Simulation summary

Calculations on Hf at the Al position (site 2 of 2) in monoclinic SrAl₄O₇ [C2/c] (1 out of 8) with r2SCAN yield a substitutional energy of 1.94 eV.
Calculations on CaMg6VO8 [P4/mmm] with BLYP yield a maximum local spin moment of 2.619 μ_B.
With HSE06, we obtain for the (0 1 0) surface plane of monoclinic KAsF₆ [C2/m] (3.8 Å thick layer) a surface energy γ of 0.06 J/m².
Calculations on a neutral Hf vacancy defect in orthorhombic La₂HfO₅ [Cmcm] (48 atoms per supercell) with r2SCAN yield an average outward relaxation of the first-neighbor shell around the defect of 0.286 Å and a largest displacement magnitude among host-lattice atoms of 0.446 Å.
Calculations on hexagonal Gd₃Ag₃SiGe₂ [P6̄] with SevenNet-0 (machine-learned potential) yield a bulk modulus K of 82 GPa.
Calculations on Pt at the Ir position in cubic VIrAl₂ [Fm3̄m] (1 out of 8) with PET-OMat-S (machine-learned potential) yield a substitutional energy of -0.23 eV.
With HSE06, we obtain for tetragonal Mo₃Cr₄ [I4/mmm] (remark: doubtful: it includes the strain energy of another functional's geometry) a formation energy per atom of 0.68 eV per atom.
With HSE06, we obtain for rhombohedral Zr₂VAl₃ [R3̄m] a near-Fermi-level density of states (DOS, window half-width ≈ 0.4 eV) of 0.613 states/eV per atom.
With HSE06+D3, we obtain for orthorhombic InSbSe₃ [Cmc2₁] a theoretical min. direct gap of 1.473 eV. When InSbSe3 (Pnma) is measured, the band gap is 0.92 eV (optical measurement).
With MACE-MPA-0 (machine-learned potential), we obtain for tetragonal ScRhPtIn [I4̄m2] a bulk modulus K of 155 GPa.
With DSH, we obtain for Ge11Si [P1] a theoretical width of the largest electronic gap close to EF of 0.779 eV and a theoretical energy of the lowest unoccupied state relative to the highest occupied state of 0.779 eV.
With r2SCAN+SOC, we obtain for K at the La position (15-fold site) in orthorhombic La₃Cu [Pnma] (1 out of 24) a near-Fermi-level density of states (DOS, window half-width ≈ 0.4 eV) of 1.187 states/eV per atom.